Simulation summary

Crystal & Space group & Method & Average volume per atom [Å3/atom] & measured \\
\hline
BaSrBe₄N₄ & P4/nbm & r2SCAN+rVV10 & 12.5 & - \\
ZnSc3Ga5TiO15 & C2/m & DFT-r2SCAN & 11.4 & - \\
Pt₂NiGa & P4/mmm & DFT-r2SCAN & 13.8 & - \\
Y2Sc2O4(OH)2Se & P63/mmc & vdW-DF-cx & 12.5 & - \\
Pt2FeGa & I4/mmm & DFT-r2SCAN & 14.2 & - \\
Ca₂B₂O₅ & P-1 & DFT-r2SCAN & 12.2 & Ca2B2O5 (P21/c): volume 11.98 Å³/atom (diffraction) \\
SnSeS & P3m1 & DFT-r2SCAN & 26.1 & - \\
KNaF2 & P63/mmc & r2SCAN+rVV10 & 14.9 & - \\